Calculated properties

With GGA-PBEsol, we obtain for Ta₂W₃C₅ in Amm2 (remark: without LO-TO splitting) a highest Γ-point phonon frequency of 653 cm⁻¹.
Calculations on ordered Hg₀.₆Zn₀.₄Te in Imm2 with PET-MAD-S 1.6 (machine-learned potential) (remark: without LO-TO splitting) yield a highest Γ-point phonon frequency of 179 cm⁻¹.
With GGA-PBEsol, we obtain for LaCdAsO in P4/nmm (same cell size and shape as LaZnAsO) (remark: without LO-TO splitting) a highest Γ-point phonon frequency of 430 cm⁻¹.
Calculations on Sc₂ZnSnN₄ in Pm with MACE-MPA-0+D3(BJ) (machine-learned potential) (remark: without LO-TO splitting) yield a highest Γ-point phonon frequency of 586 cm⁻¹.
Calculations on ordered In₀.₅Al₀.₅P₀.₂₅Sb₀.₇₅ in R3m (-1% biaxial strain parallel to (0001)) with GGA-PBEsol (remark: without LO-TO splitting) yield a highest Γ-point phonon frequency of 406 cm⁻¹.
Calculations on Ba₂Cd₂O₂SeTe in P3m1 (same cell size and shape as Ba₂Zn₂O₂SeTe) with r2SCAN+D3(BJ) (remark: without LO-TO splitting) yield a highest Γ-point phonon frequency of 541 cm⁻¹.
Calculations on Rb2AgInF6 in Fm-3m with HSE06 hybrid DFT (remark: without LO-TO splitting) yield a highest Γ-point phonon frequency of 515 cm⁻¹.
Calculations on TiAs₂S₆ in R3 (-0.75% biaxial strain parallel to (0001)) with HSE06+D3 (remark: without LO-TO splitting) yield a highest Γ-point phonon frequency of 432 cm⁻¹.
With GGA-PBEsol, we obtain for Zr₄CN in Cmmm (-1% biaxial strain parallel to (010)) (remark: without LO-TO splitting) a highest Γ-point phonon frequency of 602 cm⁻¹.
Calculations on HfAu₃S₄ in P-43m with PET-OMat-S (machine-learned potential) (remark: without LO-TO splitting) yield a highest Γ-point phonon frequency of 349 cm⁻¹.
With GGA-PBEsol, we obtain for HgBe₄S₅ in I-4m2 (remark: without LO-TO splitting) a highest Γ-point phonon frequency of 634 cm⁻¹.
With HSE06 hybrid DFT, we obtain for Ti₃NbNi₂ in Fmm2 (remark: without LO-TO splitting) a highest Γ-point phonon frequency of 314 cm⁻¹.
Calculations on LuCuO₂ in R-3m with HSE06 hybrid DFT (remark: without LO-TO splitting) yield a highest Γ-point phonon frequency of 684 cm⁻¹.
With PET-OMat-S (machine-learned potential), we obtain for CdHg4Zn3S8 in P3m1 (remark: without LO-TO splitting) a highest Γ-point phonon frequency of 312 cm⁻¹.
With rVV10, we obtain for ScSb₂Se₂S₂Br in C2/m (uniaxial strain ε = -2% along [010]) (remark: without LO-TO splitting) a highest Γ-point phonon frequency of 281 cm⁻¹.
With GFN1-xTB (tight binding), we obtain for ordered Si₀.₅Sn₀.₅ in Cm (under 3 GPa) (remark: doubtful: this method may have relaxed the cell to another structure than the given one; without LO-TO splitting) a highest Γ-point phonon frequency of 510 cm⁻¹.
Calculations on ordered GaP₀.₂₅As₀.₂₅Sb₀.₅ in Pmm2 with DFT-LDA (remark: without LO-TO splitting) yield a highest Γ-point phonon frequency of 334 cm⁻¹.
Calculations on VWAuPt in Pmmm (on the lattice of VWRhPt) with HSE12s (remark: without LO-TO splitting) yield a highest Γ-point phonon frequency of 269 cm⁻¹.
Calculations on SrMg₂H₆ in P4/mmm (under 16 GPa) with HSE06 hybrid DFT (remark: without LO-TO splitting) yield a highest Γ-point phonon frequency of 2360 cm⁻¹.
With GGA-PBEsol, we obtain for V₂Fe in P-3m1 (under 2.5 GPa) (remark: without LO-TO splitting) a highest Γ-point phonon frequency of 322 cm⁻¹.
Calculations on BaPbWO₆ in P312 with r2SCAN meta-GGA (remark: without LO-TO splitting) yield a highest Γ-point phonon frequency of 765 cm⁻¹.
Calculations on Sr₂ZnO₂Br₂ in C2/m (ε_biax = +1% in the (100) plane, all other strains zero) with GGA-PBEsol (remark: without LO-TO splitting) yield a highest Γ-point phonon frequency of 683 cm⁻¹.
With DFT-LDA, we obtain for BaSO4 in I41/amd (remark: without LO-TO splitting) a highest Γ-point phonon frequency of 1119 cm⁻¹. In the lab, BaSO4 (Pnma) shows a highest zone-centre phonon of 1167 cm⁻¹ (Raman).
Calculations on rock-salt TiC (uniaxial strain ε = +2% along [111]) with HISS (remark: without LO-TO splitting) yield a highest Γ-point phonon frequency of 524 cm⁻¹.